First-principles data

L1₁-ordered PtCu, (10-10) surface, film thickness 6.3 Å by AM05 -> calculated VBM–CBM gap 0.00 eV
InAl2As3 (Imm2, orthorhombic), (010) surface, film thickness 12.4 Å by HSEsol -> calculated VBM–CBM gap 1.50 eV
Na3LiS4 (P-6m2), (11-20) surface, 8.6 Å film by DFT-PBEsol -> calculated VBM–CBM gap 1.25 eV
titanium monosilicide, (010) slab, t ≈ 13 Å, outermost Ti atoms replaced with Zr by DFT-PBE -> calculated VBM–CBM gap 0.00 eV
MnFeB2 (Pmc21) by DFT-PBE -> calculated VBM–CBM gap 0.00 eV
CrVO3 (R3c, rhombohedral) by r²SCAN+rVV10 (remark: not the ground state) -> calculated VBM–CBM gap 0.41 eV
B2NP (P3m1, trigonal), (11-20) surface, film thickness 7.2 Å by hybrid DFT (HSE06) -> calculated VBM–CBM gap 1.83 eV
Hf2ZrNb2S10 (Cm, monoclinic), freestanding sheet, 1 ML by r²SCAN+D3(BJ) -> calculated VBM–CBM gap 0.00 eV
wurtzite cadmium sulfide, (10-10) surface, film thickness 7.3 Å by DFT-PBE -> calculated VBM–CBM gap 1.60 eV [lab value: bulk CdS (P63mc): band gap 2.42 eV]
rocksalt magnesium selenide (Fm-3m, cubic) by r²SCAN+D3(BJ) -> calculated VBM–CBM gap 2.49 eV [lab value: MgSe (zinc blende, F-43m): band gap 4.05 eV (300 K)]
rhombohedral indium oxide, (0001) surface, film thickness 9.7 Å by PBEsol+D3 -> calculated VBM–CBM gap 1.45 eV [lab value: bulk In2O3 (corundum type, R-3c): band gap 3.0 eV (approximate)]
germanium telluride (P63/mmc, hexagonal) by DFT (r2SCAN) -> calculated VBM–CBM gap 0.00 eV [lab value: GeTe (distorted rock salt, R3m): band gap 0.6 eV]
HfWO4, (010) slab, film thickness ca. 10 Å, Miller indices {110} in the underlying tetragonal lattice, S substitution at the outermost O positions by DFT (r2SCAN) -> calculated VBM–CBM gap 0.00 eV
quartz (silica) (P3121, trigonal) by DFT-PBE -> calculated VBM–CBM gap 5.71 eV [lab value: band gap 8.9 eV (α-quartz)]
monoclinic cobalt monogermanide (C2/m, monoclinic), (110) surface, film thickness 10.6 Å by BLYP -> calculated VBM–CBM gap 0.00 eV [lab value: bulk CoGe (P213): band gap 0 eV (metallic, no gap)]
SnGeO4 (Cmmm, orthorhombic) by HSEsol -> calculated VBM–CBM gap 2.70 eV
10H-lead iodide (P3m1, trigonal), freestanding sheet, 1 ML by DFT-PBEsol -> calculated VBM–CBM gap 2.47 eV [lab value: PbI2 (R-3m): band gap 2.8 eV (film, 2 layers, scanning tunnelling spectroscopy)]
silver indium sulfide (P3m1, trigonal) by DFT-PBEsol -> calculated VBM–CBM gap 0.00 eV [lab value: AgInS2 (orthorhombic): band gap 1.98 eV (bulk value)]
Sr2LaTaAs4 (C2/m, monoclinic), (100) surface, film thickness 21.4 Å by vdW-DF2 -> calculated VBM–CBM gap 0.00 eV
CuZn (R-3m, rhombohedral), (10-10) surface, film thickness 5.3 Å by DFT-PBE -> calculated VBM–CBM gap 0.00 eV [lab value: bulk CuZn (Pm-3m): band gap 0 eV (metallic, no gap)]
thortveitite-type Mg2As2O7 (C2/m), (110) surface, 10.3 Å film by DFT-PBE (remark: doubtful: the cells may differ in a second way, such as a distortion that only some of them made, so their differences needn't come from the stated change) -> calculated VBM–CBM gap 3.17 eV
Al2PAs (Cm, monoclinic), (010) surface, film thickness 9.9 Å by HSE06+D4 -> calculated VBM–CBM gap 1.57 eV
Al2S3 (R-3c), (0001) surface, 8.2 Å film by PBE0@PBE -> calculated VBM–CBM gap 4.09 eV [lab value: bulk Al2S3 (wurtzite): band gap 4.1 eV (298 K)]
Pb5Se4Te (C2/m, monoclinic), (100) surface, film thickness 6.3 Å by DFT-PBE -> calculated VBM–CBM gap 0.53 eV